First-principles data

When CuIrO2 [P63/mmc] is calculated with r2SCAN, the magnetic moment is 0.00 μB/atom.
We ran r2SCAN on orthorhombic Ac3Au2Si2 [Imm2, orthorhombic] and found that its magnetic moment is 0.00 μB/atom.
When orthorhombic Li2MoO4 [Pnma, orthorhombic] is calculated with r2SCAN, the magnetic moment is 0.00 μB/atom.
We ran r2SCAN on Nb2In2C [P-3m1] and found that its magnetic moment is 0.00 μB/atom.
When orthorhombic La2MgO4 [Cmce, orthorhombic] is calculated with r2SCAN, the magnetic moment is 0.00 μB/atom.
When AcMg2Pd2 [P4/nmm] is calculated with r2SCAN, the magnetic moment is 0.00 μB/atom.
When Li2ZrCl6 [R-3] is calculated with r2SCAN+rVV10, the magnetic moment is 0.00 μB/atom.
We ran r2SCAN+rVV10 on CsMgP [P4/nmm] and found that its magnetic moment is 0.00 μB/atom.
We ran PBEsol on orthorhombic BaPd2Si [Pmmn, orthorhombic] and found that its magnetic moment is 0.00 μB/atom.
When triclinic CdLi3O5Ta [P-1, triclinic] is calculated with r2SCAN+rVV10, the magnetic moment is 0.00 μB/atom.
We ran r2SCAN on orthorhombic O5Ra2W [Pnma, orthorhombic] and found that its magnetic moment is 0.00 μB/atom.
We ran r2SCAN on monoclinic Cu2Se3Si [Cc, monoclinic] and found that its magnetic moment is 0.00 μB/atom.
We ran HSE06+D3 on Zn2TeSe [P-4m2] and found that its magnetic moment is 0.00 μB/atom.
When TiNbB4 [P6/mmm] is calculated with r2SCAN, the magnetic moment is 0.00 μB/atom.
When tetragonal Cu2Si2U [I4/mmm, tetragonal] is calculated with r2SCAN, the magnetic moment is 0.00 μB/atom. In experiments on it, the saturation moment per atom is 0.35 μB (single crystal, 2 K, magnetisation).
When CaBiO2Cl [P21/m] is calculated with r2SCAN+rVV10, the magnetic moment is 0.00 μB/atom.
When hexagonal CsO2Sc [P6_3/mmc, hexagonal] is calculated with r2SCAN+rVV10, the magnetic moment is 0.00 μB/atom.
When La2Ir3Pt [R-3m] is calculated with r2SCAN, the magnetic moment is 0.00 μB/atom.
When Eu2BrClF2 [P4mm] is calculated with r2SCAN (remark: the magnetic order is undecided), the magnetic moment is 2.33 μB/atom.
We ran r2SCAN on CsLiH2 [P4/mmm] and found that its magnetic moment is 0.00 μB/atom.
We ran r2SCAN on trigonal AsPRh6Si [P3m1, trigonal] and found that its magnetic moment is 0.00 μB/atom.
When tetragonal LuSbZr [I4/mmm, tetragonal] is calculated with r2SCAN+rVV10, the magnetic moment is 0.00 μB/atom.
We ran r2SCAN+rVV10 on hexagonal BiClTe [P6_3mc, hexagonal] and found that its magnetic moment is 0.00 μB/atom.
We ran r2SCAN+rVV10 on orthorhombic AsCdS3Tl [Cmce, orthorhombic] and found that its magnetic moment is 0.00 μB/atom.